Simulation summary

## ScSbO4 in Cmmm, orthorhombic
PBEsol on HSE06 bands + SOC results
μ_n (directional avg., T = 300 K): 222.9 cm2/V·s

## 1T-tantalum disulfide, +3.6% [11-20] uniaxial strain
r2SCAN+D3(BJ) results
remark: without LO-TO splitting
maximum zone-center phonon frequency (no LO-TO splitting): 376 cm⁻¹
measured: unstrained TaS2 (2H, P63/mmc): highest zone-centre phonon = 400 cm⁻¹ (Raman spectroscopy)

## NbWAl in I4mm, tetragonal, in the VWAl lattice
r2SCAN+SOC results
N(E) within ~0.2 eV of E_F: 0.459 states/eV per atom
average Fermi velocity: 4.181 10⁵ m/s

## SrAuSn2Si in I4mm
PBEsol results
mean atomic volume: 24.0 Å³/atom

## SrAg2PbS4 in I-42m, tetragonal, -0.75% [100] uniaxial strain
HSE06 results
remark: doubtful: the cells may differ in a second way, such as a distortion that only some of them made, so their differences needn't come from the stated change
N(E) within ~0.2 eV of E_F: 0.325 states/eV per atom
E(ε) − E(0): -1.374 meV atom⁻¹
uniaxial stress (tension positive): -0.368 GPa

## PtNiGeSi in Pmm2, orthorhombic
SOGGA results
remark: without LO-TO splitting
maximum zone-center phonon frequency (no LO-TO splitting): 394 cm⁻¹

## ordered AgBr0.75Cl0.25 in Amm2, orthorhombic
PBEsol results
mean atomic volume: 29.4 Å³/atom

## ordered Sr2Cd0.5Hg0.5As2 in Cm, monoclinic
PBEsol results
Voigt–Reuss–Hill shear modulus: 25.60 GPa
Young's modulus (Voigt–Reuss–Hill average): 64.19 GPa
largest normal-mode wavenumber at the simulation cell's Brillouin-zone center: 182.2 cm⁻¹
ΔE_mix vs. Cmc21 Sr2CdAs2 and Cmc21 Sr2HgAs2: 0.057 meV atom⁻¹
isotropic Poisson ratio (VRH): 0.254
polycrystalline longitudinal elastic wave velocity v_l: 3.679 km/s

## Pd3Ge in I4/mcm, tetragonal
HISS results
mean atomic volume: 14.7 Å³/atom

## YZr2NbO8 in I-4
PBEsol results
C11: 327.6 GPa
C12: 103.2 GPa
C13: 87.49 GPa
C33: 293.6 GPa
C44: 27.43 GPa

## PTe in I4/mmm, tetragonal
PBEsol+SOC results
N(E) within ~0.2 eV of E_F: 0.382 states/eV per atom
average Fermi velocity: 9.865 10⁵ m/s

## Pb2Be2SSe3 in P3m1
PBEsol results
enthalpy of formation: -0.47 eV per atom

## KAg2PSe4 in I-42m
WC results
enthalpy of formation: -0.35 eV per atom

## Li6AgAuO2 in P-6m2
HSE06 results
calculated band gap: 0.23 eV

## ordered Mg0.25Hg0.75Se in I-42m, tetragonal
PBEsol results
enthalpy of formation: -0.45 eV per atom

## MgFePt2 in P4/mmm, tetragonal
rVV10 results
polycrystalline longitudinal elastic wave velocity v_l: 4.393 km/s
S-wave velocity of the polycrystalline material: 2.371 km/s
Debye temperature from elastic wave velocities: 317.8 K

## HfPtNiSi2 in I-4m2, tetragonal
r²SCAN results
mean atomic volume: 14.6 Å³/atom

## Y2C3N6 in C2/m, monoclinic
PET-OMat-S (machine-learned potential) results
bulk modulus B_0: 98 GPa

## Rb2Cs2HgP2 in R-3m
PET-MAD-S 1.6+D3(BJ) (machine-learned potential) results
lowest q = 0 optical phonon frequency ν_opt (minus sign if imaginary): 39.67 cm⁻¹
directionally averaged lattice thermal conductivity κ_L at 300 K: 0.687 W/m-K
phonon thermal conductivity κ_ph in the plane normal to c at 300 K: 0.717 W/m-K
κ_ph ∥ c at 300 K: 0.626 W/m-K
isotopically pure lattice thermal conductivity κ_pure at 300 K, averaged over x, y and z: 0.688 W/m-K

## ordered ZnS0.5Se0.5 in P6_3mc, hexagonal
PBEsol results
remark: without LO-TO splitting
maximum zone-center phonon frequency (no LO-TO splitting): 330 cm⁻¹

## Ti2TaMoNb2C6 in C2, monoclinic
r²SCAN results
N(E) within ~0.4 eV of E_F: 0.326 states/eV per atom
largest normal-mode wavenumber at the simulation cell's Brillouin-zone center: 716.5 cm⁻¹

## Ag2ZnSiS4 in Pc, monoclinic
DD-r2SCANH+SOC results
calculated E_g^dir: 3.527 eV
measured: optical gap = 3.28 eV (at an unstated temperature, by diffuse reflectance spectroscopy)

## Mg2Zn3S4Te in R3m, -1.5% biaxial strain in the (0001) plane
r²SCAN results
calculated band gap: 0.63 eV

## AgCuAl4 in P3m1
PBEsol results
lowest q = 0 optical phonon frequency ν_opt (minus sign if imaginary): 65.93 cm⁻¹
ab-plane electron-phonon resistivity at 300 K: 5.386 μΩ-cm
phonon contribution to the c-axis resistivity at 300 K: 5.273 μΩ-cm
λ_ep: 0.334
electronic mean free path ℓ at 300 K: 18.09 nm

## ordered Mg0.5Zn0.5Se in I-42d, tetragonal
PBEsol results
bulk modulus B_0: 56 GPa

## Ba2TlNbO6 in Fm-3m, cubic
r²SCAN results
remark: without LO-TO splitting
maximum zone-center phonon frequency (no LO-TO splitting): 787 cm⁻¹

## NaLi2AuI4 in I-42m, tetragonal, in the NaLi2AgI4 lattice
r²SCAN results
average nearest-neighbor distance ⟨d_NN⟩: 2.835 angstrom
mean distance between the gold site and the 4 closest atoms: 2.825 angstrom

## Ti2Ru3PtAl2 in I-4m2, tetragonal
vdW-DF3-opt1 results
enthalpy of formation: -0.89 eV per atom

## Na2YBiO4 in P2/m, at 2.5 GPa
SevenNet-l3i5 (machine-learned potential) results
mean atomic volume: 14.4 Å³/atom

## HfMoGa in Imma, orthorhombic
HSE06 results
N(E) within ~0.2 eV of E_F: 0.548 states/eV per atom

## Sr2TlTaO6 in Fm-3m
r²SCAN results
mean atomic volume: 14.4 Å³/atom

## HfZrN2O in I4mm, tetragonal, +1% [110] uniaxial strain
LDA results
E(ε) − E(0): 1.235 meV atom⁻¹
uniaxial stress (tension positive): 2.370 GPa